crystal & space group & functional & theoretical band gap [eV] & measured \\
\hline
Cs2CuCl5 & I4mm & HSE06 & 1.07 & - \\
LaPdF6 & P-1 & r²SCAN & 1.63 & - \\
VRa2Cl6 & P2_1/c, no. 14 & HSE06 & 3.76 & - \\
Sb2Se & P-3m1, no. 164 & HSE06 & 0.00 & - \\
Na3VCO7P & P2_1/m, no. 11 & r2SCAN+U & 2.29 & - \\
Bi7O5F11 & C2, no. 5 & HSE06 & 5.31 & band gap = 4.05 eV (UV-vis diffuse reflectance) \\
VThO4Br & C2/m, no. 12 & HSE06 & 2.88 & - \\
BaUNbO6 & P-31c & HSE06 & 3.30 & - \\
NpRb2I2Cl4 & C2/m, no. 12 & HSE06 & 2.93 & - \\
PtBiBa2O6 & Fm-3m, no. 225 & HSE06 & 0.00 & - \\
CsAcS2O8 & P2_1/m, no. 11 & HSE06 & 7.55 & - \\
USc3Tl3S8 & R-3m, no. 166 & HSE06 & 1.58 & - \\